DFT results

Within r2SCAN+D3(BJ), ZnSeO4 [Cmcm] is found to have a calculated energy gap of 2.5 eV. orthorhombic ordered W₀.₃₇₅Mo₀.₆₂₅N [Pmm2] (Pmm2 site ordering, fraction of unlike pairs = 31%) was studied in DFT-LDA, where its calculated energy gap equals 0.0 eV. monoclinic W₃MoSe₅Te₃ [Pm] was studied in B3LYP (remark: doubtful: the step to a band edge, which was taken from another method's bands, may not hold here), where its calculated energy gap equals 1.6 eV. Within PBE0@PBE, orthorhombic Ge₂N₂O [Cmc2₁] (+1% equibiaxial strain in (001)) is found to have a calculated energy gap of 4.9 eV. Within GW (G₀W₀@PBEsol), cubic strontium hafnium tin oxide Sr₂HfSnO₆ [Fm3̄m] is found to have a calculated energy gap of 5.7 eV. Within GGA-PBE, CdFeOTe [Cmmm] is found to have a calculated energy gap of 0.0 eV. Within DFT-LDA, tetragonal lithium bismuth oxide LiBiO₂ [P4mm] (+3% equibiaxial strain in (100)) is found to have a calculated energy gap of 1.4 eV. Within HSE06 hybrid DFT, orthorhombic PTaO₄ [Cmmm] (+2% [010] uniaxial strain) is found to have a calculated energy gap of 0.0 eV. tetragonal intermetallic Mn₂IrPd [P4/mmm] (constrained to the Mn₂CoPd lattice) was studied in GGA-PBE, where its calculated energy gap equals 0.0 eV. trigonal Sn₃SSe₅ [P3m1] was studied in optB88-vdW, where its calculated energy gap equals 0.4 eV. In the lab, Sn3SSe5 (alloy, P-3m1) shows an optical gap of 1.41 eV (300 K, piezoreflectance). A sheet of VZrSe4 (+1.2% biaxial strain in its plane) was studied in revPBE, where its calculated energy gap equals 0.0 eV. Ge5Si3 [P3m1] was studied in PBE0, where its calculated energy gap equals 1.7 eV. tetragonal lanthanum indium tin silicide La₄InSnSi₄ [P4/m] (at 6 GPa) was studied in r2SCAN meta-GGA, where its calculated energy gap equals 0.0 eV. Within GGA-PBE, Sr4In2PN [Amm2] (-2% uniaxial strain along [100]) is found to have a calculated energy gap of 0.0 eV. Within r2SCAN meta-GGA, orthorhombic titanium vanadium silicide Ti₃VSi₈ [Amm2] (-1.6% equibiaxial strain in (001)) is found to have a calculated energy gap of 0.0 eV. Within HSE06@PBE, rhombohedral CsKH₆GeO₆ [R3] is found to have a calculated energy gap of 5.8 eV. TiSn2S5Se [P3m1] (+0.75% uniaxial strain along [0001]) was studied in HSEsol (remark: doubtful: the step to a band edge, which was taken from another method's bands, may not hold here), where its calculated energy gap equals 0.7 eV. Within HSE06@PBE, monoclinic indium gallium aluminum oxide InGaAl₂O₆ [Cm] (-3% [100] uniaxial strain) is found to have a calculated energy gap of 3.9 eV. Within HSE06 hybrid DFT, InAl2P3 [P3m1] (-2.4% biaxial strain in the (0001) plane) is found to have a calculated energy gap of 1.7 eV. Within r2SCAN meta-GGA, a sheet of hafnium tin sulfide Hf₃SnS₈ is found to have a calculated energy gap of 0.5 eV. Within HSE06@PBE, SiO2 [C2] (+0.75% biaxial strain in the (001) plane) is found to have a calculated energy gap of 7.4 eV. When unstrained SiO2 (phase not stated) is measured, the band gap is 8.8 eV (approximate value). Within HSE06@PBE, trigonal ordered WS₁.₅Te₀.₅ [P3m1] is found to have a calculated energy gap of 1.0 eV. Within HSE06@PBE, hexagonal sodium magnesium phosphide NaMgP [P6₃mc] ((0001)-plane biaxial strain: +2.25%, cell clamped out of plane) is found to have a calculated energy gap of 1.7 eV. Within HSE06 hybrid DFT, monoclinic sodium nickel selenide NaNiSe₂ [C2/c] is found to have a calculated energy gap of 0.0 eV.